crystal; space group; system; theory; remark; result; observed
rock-salt ThN; Fm-3m; -; PET-OMat-S (machine-learned potential); -; volume 17.3 Å³ per atom; volume 17.07 Å³/atom (diffraction)
Al5Au7; C2/m; Ag incorporated on the Au sublattice (next to 4 Al and 9 Au), 1/21 substitution; PET-OMAD-S (machine-learned potential); -; substitution energy 0.17 eV; -
Ru2CoNi2Al3; R3m; -; r²SCAN; -; volume 12.4 Å³ per atom; -
HfIn2; -; (001) film, about 13 Å thick; N12; -; density of states within about 0.2 eV of the Fermi level 0.426 states/eV per atom; -
AgGaSr2(1 1 0) slab; P4/mmm; slab thickness = 8.1 Å; r²SCAN; -; work function 2.93 eV; -
NiPd2Sc4Zn(11-20) slab; R-3m; slab thickness = 4.6 Å; HSE; doubtful: it includes the strain energy of another functional's geometry; surface energy 1.22 J/m²; -
AuMgRbTe2; Cmme; -; GGA-PBEsol; -; volume 32.9 Å³ per atom; -
K2Mg2AsSb; P4mm; -; HSE; -; bulk modulus 26 GPa; -
CuAl5; P4/mmm; (101) surface, 13.6 Å film; PBEsol+D3; doubtful; density of states within about 0.2 eV of the Fermi level 0.337 states/eV per atom; -
Ba2CrO3F; P4/nmm; -; r²SCAN; -; formation energy -3.03 eV per atom; -
O6Ru2Sr; P-31m; F incorporated on the O sublattice, 1/18 substitution; GGA-PBEsol; doubtful: the cells may differ in a second way, such as a distortion that only some of them made, so their differences needn't come from the stated change; substitution energy -1.04 eV; -
zinc-blende BePo; F-43m; neutral Po interstitial, 32-atom cell; SCAN+rVV10; doubtful: the moment doesn't fit the electron count, so bands are partly filled on this k-mesh; "net spin moment of the cell 1.093 μB; largest spin moment on one atom 0.138 μB"; -
Nb2S5Te3W2; P3m1; neutral S antisite on the Te site (site 2 of 3), supercell of 36 atoms; r2SCAN+D3(BJ); -; "mean outward shift of the defect site's first shell of neighbours -0.049 Å; largest shift of a host atom 0.065 Å"; -
BaCaCdSb2; Cmc21; -; GGA-PBEsol; -; formation energy -0.90 eV per atom; -
FePb; P6/mmm; -; PBEsol+DMFT; -; "largest lasting moment of a d shell in the paramagnet 1.806 μB; largest instantaneous moment of a d shell 2.317 μB; mass enhancement of the quasiparticles 4.680"; -
BaAgSb; P-6m2; -; r²SCAN; -; "calculated widest gap near the Fermi level 0.307 eV; calculated gap between filled and empty levels 0.307 eV"; -
Hf2Rh3Zr3; Immm; -; HSE; -; density of states within about 0.2 eV of the Fermi level 0.674 states/eV per atom; -
Ag3PSe4; Pmn21; -; r²SCAN; -; "lattice constant a 7.957 Å; lattice constant b 7.334 Å; lattice constant c 6.672 Å; density 5.718 g/cm³; mean distance to the nearest neighbour 2.373 Å; mean distance from P to its 4 nearest neighbours 2.233 Å"; -
CdCN2 (cadmium carbodiimide); R-3m; Al incorporated on the Cd sublattice, 1/8 substitution; r²SCAN; doubtful; substitution energy -0.99 eV; -
C2SbSiTi4(11-20) slab; P-6m2; slab thickness = 7.8 Å; HSE12; -; density of states within about 0.2 eV of the Fermi level 0.245 states/eV per atom; -
I4Na3Tl; Cmmm; Te incorporated on the I sublattice (next to 5 Na and 1 Tl), 25% Te doping; HSE; -; "calculated widest gap near the Fermi level 2.841 eV; calculated gap between filled and empty levels 0.000 eV"; -
Au2TiZn2(0 0 1) slab; Cmcm; slab thickness = 8.6 Å; BEEF-vdW; -; density of states within about 0.2 eV of the Fermi level 0.708 states/eV per atom; -
Au3Cu2; C2/m; -; EAM (force field); -; volume 14.5 Å³ per atom; -
FeSiTi(0 1 0) slab; Pnma; slab thickness = 5.8 Å; vdW-DF3-opt2; -; work function 4.82 eV; -